Computed values

compound, space group, case, expt., theory, remark, highest zone-center phonon [cm⁻¹]
In₂GeSnO₇, Cm, -, -, GGA-PBE, without LO-TO splitting, 883
2H-CuGaO2, P63/mmc, +1% biaxial strain in the (0001) plane, "unstrained CuGaO2 (rhombohedral delafossite, R-3m): highest zone-centre phonon = 729 cm⁻¹ (Raman spectroscopy)", PET-OMAD-S+D3(BJ) (machine-learned potential), without LO-TO splitting, 759
NiV2, Fm-3m, -, -, SevenNet-l3i5 (machine-learned potential), without LO-TO splitting, 287
PbSrAsBr, Pmm2, -, -, PET-OMat-S+D3(BJ) (machine-learned potential), without LO-TO splitting, 177
ZnCdSSe, P3m1, at 2 GPa, -, MACE-MPA-0+D3(BJ) (machine-learned potential), without LO-TO splitting, 287
AlInNi₂, P4/mmm, -, -, GGA-PBE, without LO-TO splitting, 257
AlTaO4, Cmmm, +5.4% shear strain between [100] and [001], -, GGA-PBE, without LO-TO splitting, 824
WMoSTe3, P3m1, +1.2% uniaxial strain along [1-100], -, rVV10, without LO-TO splitting, 372
2H-MoTe2, P63/mmc, -, highest zone-centre phonon = 290 cm⁻¹ (micro-Raman), vdW-DF-cx, without LO-TO splitting, 292
Pb3ZrSn2O9, P4/mmm, -, -, SevenNet-l3i5 (machine-learned potential), without LO-TO splitting, 706
FeRuCe₂Si₂, P4̄m2, -, -, PET-OMat-S (machine-learned potential), without LO-TO splitting, 375
Sc₂GeSiO₇, Cm, at 12 GPa, -, GGA-PBE, without LO-TO splitting, 1090
AlGa₂P₃, I4̄m2, -, -, MACE-MPA-0 (machine-learned potential), without LO-TO splitting, 429
ZrNBr, -, sheet, -, GGA-PBE, without LO-TO splitting, 626
Al₅Zn₄Au, Cm, -, -, PET-OMat-S (machine-learned potential), without LO-TO splitting, 293
Zn5HgTe6, P3m1, -, -, Stillinger-Weber (force field), without LO-TO splitting, 276